Calculated properties

Compound & Symmetry & Case & Theory & Remark & Result & experimental value \\
\hline
In3YSb2S6 & Cm & - & DFT-PBEsol & doubtful & one-third of the trace of the high-frequency dielectric tensor 15.25; zero-frequency electronic refractive index (directional average) 3.905 & - \\
Ba6SrCa2Zn3 & Cmm2 & - & r2SCAN+rVV10 & - & atomic volume 43.0 A^3/atom & - \\
HgZn3Se3Te & P3m1 & - & PET-OMat-S (machine-learned potential) & - & polycrystalline shear modulus in the Voigt-Reuss-Hill approximation 19.15 GPa; VRH Young's modulus 50.54 GPa; elastic stiffness c11 67.95 GPa; elastic stiffness c12 33.71 GPa; elastic stiffness c13 31.11 GPa; elastic stiffness c33 95.54 GPa & - \\
Zr$_{3}$Ti$_{6}$CN$_{2}$ & C2/m & - & SCAN+rVV10 & - & electronic density of states near the Fermi level (within about 0.4 eV) 0.663 states/eV per atom & - \\
Ca2Ag2Al & Immm & - & PET-OMAD-S (machine-learned potential) & - & polycrystalline shear modulus in the Voigt-Reuss-Hill approximation 21.28 GPa; VRH Young's modulus 56.07 GPa; Hill-averaged Poisson ratio 0.317; polycrystalline longitudinal sound velocity 4.151 km/s; polycrystalline transverse sound velocity 2.148 km/s; Debye temperature derived from elastic moduli 250.8 K & - \\
CdZnS$_{2}$ & P$\bar{4}$m2 & uniaxial [001] strain of +1.6% & DFT-PBEsol & - & lowest optical phonon frequency at Γ (imaginary shown as negative) 67.32 cm-1 & - \\
RuAl$_{3}$ & Pmmn & lattice fixed to that of AgAl$_{3}$ & DFT-r2SCAN & - & avg. NN distance r$_{NN}$ 2.608 Å; ⟨d$_{NN}$⟩ (Ru site, 12-fold coordination) 2.775 Å & - \\
KN$_{3}$ (potassium azide) & P4/mmm & - & SevenNet-l3i5+D3(BJ) (machine-learned potential) & - & compression modulus 27 GPa & KN3 (I4/mcm): bulk modulus 18.6 GPa (powder, X-ray equation of state) \\